Task: estimate the PET-OMat-S (machine-learned potential) result for hexagonal La<sub>3</sub>ZnAl<sub>3</sub>Si<sub>2</sub> (space group P-62m, #189).
Answer: cell volume per atom 23 A^3/atom

Task: estimate the DFT-PBEsol result for tetragonal ordered Cd<sub>0.25</sub>Hg<sub>0.25</sub>Zn<sub>0.5</sub>Se (space group I-4, #82).
Answer: cell volume per atom 25 A^3/atom

Task: estimate the r2SCAN+SOC result for trigonal In<sub>2</sub>GaTe<sub>2</sub>Se (space group P-3m1, #164).
Answer: cell volume per atom 27 A^3/atom

Q: What does PET-OMat-S (machine-learned potential) give for TaRu2 (space group I4/mmm)?
A: The cell volume per atom is 15 A^3/atom.

Q: What does DFT-r2SCAN give for rhombohedral Mg<sub>3</sub>Hg<sub>4</sub>S<sub>5</sub>Se<sub>2</sub> (space group R3m, #160)?
A: The cell volume per atom is 26 A^3/atom.

Task: estimate the DFT-HSE06 result for cubic ordered Hf<sub>0.5</sub>Ti<sub>0.5</sub>V<sub>2</sub> (space group F-43m, #216).
Answer: cell volume per atom 15 A^3/atom

Task: estimate the DFT-PBEsol result for CdHgZnTe3 (space group P3m1).
Answer: cell volume per atom 32 A^3/atom

Q: What does PET-OMat-S+D3(BJ) (machine-learned potential) give for monoclinic HfSnSSe<sub>3</sub> (space group Cm, #8)?
A: The cell volume per atom is 24 A^3/atom.

Q: What does DFT (LDA) give for InAl3P4 (space group P3m1)?
A: The cell volume per atom is 21 A^3/atom.

Q: What does DFT-r2SCAN give for Cd3SSeTe (space group Cm, monoclinic)?
A: The cell volume per atom is 30 A^3/atom.

Task: estimate the HSE03 result for hexagonal TaMoInC (space group P-6m2, #187).
Answer: cell volume per atom 15 A^3/atom

Q: What does DFT-PBEsol give for monoclinic InAlS<sub>3</sub> (space group Cc, #9)?
A: The cell volume per atom is 24 A^3/atom.

Q: What does DFT-PBEsol give for orthorhombic ordered K<sub>0.5</sub>Li<sub>0.5</sub>CuBr<sub>2</sub> (space group I222, #23)?
A: The cell volume per atom is 27 A^3/atom.

Task: estimate the DFT-PBEsol result for PtGaGe (space group F-43m).
Answer: cell volume per atom 18 A^3/atom

Q: What does DFT-r2SCAN give for monoclinic Y<sub>6</sub>Al<sub>2</sub>CrN<sub>3</sub> (space group C2/m, #12) (remark: not the ground state)?
A: The cell volume per atom is 20 A^3/atom.

Q: What does DFT-r2SCAN give for trigonal In<sub>2</sub>AgSn<sub>2</sub> (space group P-3m1, #164)?
A: The cell volume per atom is 27 A^3/atom.

Task: estimate the DFT-PBEsol result for tetragonal Pb<sub>3</sub>SnS<sub>4</sub> (space group P4/mmm, #123).
Answer: cell volume per atom 25 A^3/atom

Task: estimate the DFT-PBEsol result for tetragonal Hf<sub>2</sub>Ga (space group I4/mcm, #140).
Answer: cell volume per atom 19 A^3/atom
In the lab, it shows a volume of 19.74 Å³/atom (diffraction).

Q: What does vdW-DF3-opt2 give for trigonal InAl<sub>2</sub>NAs<sub>2</sub> (space group P3m1, #156) ((0001) in-plane biaxial strain of +1.5%)?
A: The cell volume per atom is 21 A^3/atom.

Task: estimate the SCAN result for ZrW2Mo2C5 (space group P3m1).
Answer: cell volume per atom 11 A^3/atom

Q: What does BLYP give for orthorhombic SrCd<sub>2</sub>O<sub>3</sub> (space group Cmmm, #65)?
A: The cell volume per atom is 18 A^3/atom.

Q: What does N12 give for trigonal In<sub>2</sub>Al<sub>4</sub>N<sub>3</sub>As<sub>3</sub> (space group P3m1, #156)?
A: The cell volume per atom is 17 A^3/atom.

Q: What does DFT-PBEsol give for trigonal ordered Ba<sub>0.5</sub>Ca<sub>0.5</sub>AuZn (space group P-3m1, #164)?
A: The cell volume per atom is 24 A^3/atom.

Q: What does SevenNet-0 (machine-learned potential) give for BaInFeF6 (space group P3m1, trigonal)?
A: The cell volume per atom is 16 A^3/atom.

Task: estimate the DFT (LDA) result for rhombohedral ordered In<sub>0.125</sub>Ga<sub>0.375</sub>Al<sub>0.5</sub>P (space group R3m, #160).
Answer: cell volume per atom 20 A^3/atom

Task: estimate the DFT-r2SCAN result for orthorhombic Sr<sub>2</sub>PdPtGe<sub>6</sub> (space group Amm2, #38).
Answer: cell volume per atom 21 A^3/atom

Q: What does BLYP give for rhombohedral Y<sub>3</sub>AlSb<sub>4</sub> (space group R3m, #160)?
A: The cell volume per atom is 41 A^3/atom.

Q: What does DFT-HSE06 give for Ga2AlAsSb2 (space group I-4m2)?
A: The cell volume per atom is 22 A^3/atom.

Task: estimate the DFT-HSE06 result for orthorhombic SrYPt<sub>2</sub>Zn (space group F222, #22).
Answer: cell volume per atom 23 A^3/atom

Q: What does SevenNet-l3i5 (machine-learned potential) give for cubic Ca<sub>2</sub>AlTaO<sub>6</sub> (space group Fm-3m, #225)?
A: The cell volume per atom is 12 A^3/atom.

Task: estimate the DFT (LDA) result for tetragonal TiWSi (space group P4/nmm, #129).
Answer: cell volume per atom 15 A^3/atom

Task: estimate the DFT (LDA) result for trigonal In<sub>4</sub>Bi (space group P-3m1, #164) ([1-100] axis strained uniaxially by -0.8%).
Answer: cell volume per atom 26 A^3/atom